Computed values

Formula & Space group & Case & Theory & Remark & Volume [Å³ per atom] & lab value \\
\hline
Sc$_{3}$Zn$_{2}$CdGa$_{3}$O$_{12}$ & Cm, monoclinic & uniaxially strained by -1% along [010] & PET-OMAD-S (machine-learned potential) & - & 12 & - \\
Pt2SSe3 & Pm & - & PBE+D3(BJ) & - & 19 & - \\
barium titanium tin sulfide (BaTi$_{2}$SnS$_{6}$) & P4/mmm, tetragonal & at 1 GPa & DFT (PBE) & - & 22 & - \\
platinum palladium cobalt silicide (PtPdCo$_{2}$Si$_{4}$) & Pm, monoclinic & - & DFT (PBE) & - & 13 & - \\
mercury zinc sulfide (HgZn$_{4}$S$_{5}$) & R3m, rhombohedral & uniaxially strained by +0.5% along [1-100] & Stillinger-Weber (force field) & - & 21 & - \\
Pb2BiNbO6 & P4/mmm & - & SevenNet-l3i5 (machine-learned potential) & - & 16 & - \\
Ca$_{4}$BiSbO & I4mm, tetragonal & - & DFT (PBEsol) & - & 25 & - \\
hafnium cobalt nickel germanide (HfCo$_{5}$NiGe$_{6}$) & Cmm2, orthorhombic & at 5 GPa & MACE-MPA-0 (machine-learned potential) & - & 13 & - \\
Ga2TeSe & R3m & +2% biaxial strain in the (0001) plane & SevenNet-0+D3(BJ) (machine-learned potential) & - & 28 & - \\
In$_{7}$NP$_{6}$ & Imm2, orthorhombic & - & DFT-LDA & - & 23 & - \\
rock-salt tin monophosphide & Fm-3m, cubic & - & PBE+D3(BJ) & - & 21 & - \\
calcium disilicide & P4$_{1}$32, cubic & - & DFT (PBE) & - & 22 & CaSi2 (P-3m1): volume = 22.25 Å³/atom (diffraction) \\
MgPb$_{2}$S$_{2}$Se & Immm, orthorhombic & biaxial ε$_{∥}$ = -2.4%, (001) plane & revPBE & - & 25 & - \\
bcc iron & Im-3m, cubic & biaxial ε$_{∥}$ = +3%, (111) plane & DFT (PBEsol) & - & 11 & unstrained Fe (Im-3m): volume = 11.78 Å³/atom (diffraction) \\
Pb2GaSbO6 & P4/mmm & - & DFT-LDA & - & 12 & - \\
lutetium niobate & P-4m2, tetragonal & - & r2SCAN meta-GGA & - & 11 & - \\
copper aluminum platinum fluoride (CuAlPt$_{2}$F$_{12}$) & P-1, triclinic & - & r2SCAN meta-GGA & - & 12 & - \\
copper gallium diselenide & Pmn2$_{1}$, orthorhombic & - & DFT-LDA & - & 21 & CuGaSe2 (I-42d): volume = 21.76 Å³/atom (293 K, diffraction) \\
IrCoNi2Si4 & Pm & +1.5% biaxial strain in the (001) plane & DFT (PBEsol) & - & 13 & - \\
platinum nickel germanide (PtNiGe) & I-4m2, tetragonal & biaxial ε$_{∥}$ = -1.5%, (001) plane & SevenNet-l3i5 (machine-learned potential) & - & 15 & - \\
diplatinum silicide & Fm-3m, cubic & - & MACE-MPA-0 (machine-learned potential) & - & 16 & Pt2Si (I4/mmm): volume = 15.49 Å³/atom (diffraction) \\
strontium silver arsenide (SrAgAs) & P6$_{3}$/mmc, hexagonal & - & PBE+D3(BJ) & - & 24 & volume = 24.55 Å³/atom (diffraction) \\
Ni2GeSi & P21/m & +1% biaxial strain in the (001) plane & DFT (PBEsol) & - & 13 & - \\
β-GaS & P63/mmc & -0.75% biaxial strain in the (0001) plane & MACE-MPA-0+D3(BJ) (machine-learned potential) & - & 22 & unstrained GaS (P63/mmc): volume = 21.57 Å³/atom (diffraction) \\
barium scandium nickel oxide (Ba$_{4}$Sc$_{2}$Ni$_{2}$O$_{9}$) & Fmmm, orthorhombic & - & PBE+U & - & 16 & - \\
Y2AlN3 & Immm & - & r2SCAN meta-GGA & - & 13 & - \\
cobalt copper carbide (CoCuC$_{2}$) & Amm2, orthorhombic & at 3 GPa & DFT (PBE) & doubtful: the run may have ended in a false, metastable or unconverged electronic or spin state & 8 & - \\
sodium lithium niobium oxide (NaLiNb$_{2}$O$_{6}$) & R3, rhombohedral & - & r2SCAN meta-GGA & - & 11 & - \\
SnGeSi$_{4}$ & P-1, triclinic & uniaxially strained by -1% along [010] & DFT (PBEsol) & - & 22 & - \\
CoMnO3 & R-3 & - & MACE-MPA-0 (machine-learned potential) & not the ground state & 10 & - \\
B2 AuZn & Pm-3m & - & PET-OMat-S (machine-learned potential) & - & 16 & volume = 16.23 Å³/atom (diffraction) \\
tantalum chromium phosphide (TaCrP$_{8}$) & C2, monoclinic & - & PET-OMat-S (machine-learned potential) & - & 16 & - \\